DFT results

zeta-Mn2N in Pbcn was studied in DFT (r2SCAN), where its magnetization M equals 0.00 μB/atom. D019 SnMg3 was studied in DFT (r2SCAN), where its magnetization M equals 0.00 μB/atom. Within DFT (r2SCAN), In3Sc7 in Immm (remark: the magnetic order is undecided) is found to have a magnetization M of 0.38 μB/atom. Within r2SCANh, LaAsTe in Pnma is found to have a magnetization M of 0.00 μB/atom. InPtLu in P-62m was studied in DFT (r2SCAN), where its magnetization M equals 0.00 μB/atom. CdSnSbP in Cc was studied in HSEsol, where its magnetization M equals 0.00 μB/atom. Within DFT-PBEsol, SnTi3O8 in P2 is found to have a magnetization M of 0.00 μB/atom. double perovskite ReDyBa2O6 was studied in DFT (r2SCAN) (remark: 4f moments left out), where its magnetization M equals 0.00 μB/atom. GaNi3Sc4 in Im-3m was studied in DFT (r2SCAN), where its magnetization M equals 0.00 μB/atom. Sn4TiHf3O12 in Pm was studied in r2SCANh, where its magnetization M equals 0.00 μB/atom. PrLiO2 in P21/c was studied in hybrid DFT (HSE06) (remark: 4f moments left out), where its magnetization M equals 0.00 μB/atom. LiBa3Ir2O9 in P63/mmc was studied in DFT (r2SCAN) (remark: the magnetic order is undecided), where its magnetization M equals 0.00 μB/atom. Within DFT (r2SCAN), CuIr2Te4 in Fd-3m is found to have a magnetization M of 0.00 μB/atom. BIBO (BiB3O6) was studied in HSEsol, where its magnetization M equals 0.00 μB/atom. Li3Nb3TeO12 in P1 was studied in DFT (r2SCAN), where its magnetization M equals 0.00 μB/atom. K2Mg2O3 in P21/c was studied in DFT (r2SCAN), where its magnetization M equals 0.00 μB/atom. ScSbS3 in P21/m was studied in DFT (r2SCAN), where its magnetization M equals 0.00 μB/atom. Within DFT (r2SCAN), FeUSi in Pnma (remark: the magnetic order is undecided) is found to have a magnetization M of 0.18 μB/atom. BeCaSe2 in Fdd2 was studied in DFT (r2SCAN), where its magnetization M equals 0.00 μB/atom. Within DFT (r2SCAN), MoCa6O8 in Fm-3m is found to have a magnetization M of 0.00 μB/atom. Within r2SCAN+rVV10, SnPtMgLi in F-43m is found to have a magnetization M of 0.00 μB/atom. Cd2P3Cl in C2/c was studied in hybrid DFT (HSE06), where its magnetization M equals 0.00 μB/atom. Sn3O4 in P21/c was studied in hybrid DFT (HSE06), where its magnetization M equals 0.00 μB/atom. Ta3Te2 in R32 was studied in DFT (r2SCAN), where its magnetization M equals 0.00 μB/atom. L10 MnGa in P4/mmm was studied in vdW-DF-cx, where its magnetization M equals 1.23 μB/atom. Within r2SCAN+rVV10, AlCdCuS3 in Cm is found to have a magnetization M of 0.00 μB/atom. Bi2ZnSr in I4/mmm was studied in DFT (r2SCAN), where its magnetization M equals 0.00 μB/atom. TiNbAlC in P-3m1 was studied in DFT (r2SCAN), where its magnetization M equals 0.00 μB/atom. FeSi2 in Cmce was studied in DFT (r2SCAN), where its magnetization M equals 0.00 μB/atom. ZrHf3O8 in I-42m was studied in hybrid DFT (HSE06), where its magnetization M equals 0.00 μB/atom. Nb2ZnBa3O9 in P-3m1 was studied in r2SCANh, where its magnetization M equals 0.00 μB/atom. Fe3GeTe2 in P63/mmc was studied in DFT (r2SCAN) (remark: the magnetic order is undecided), where its magnetization M equals 1.18 μB/atom. Experiment gives Fe3GeTe2 (P63/mmc) a saturation moment per atom of 0.7391 μB (2 K, vibrating-sample magnetometry).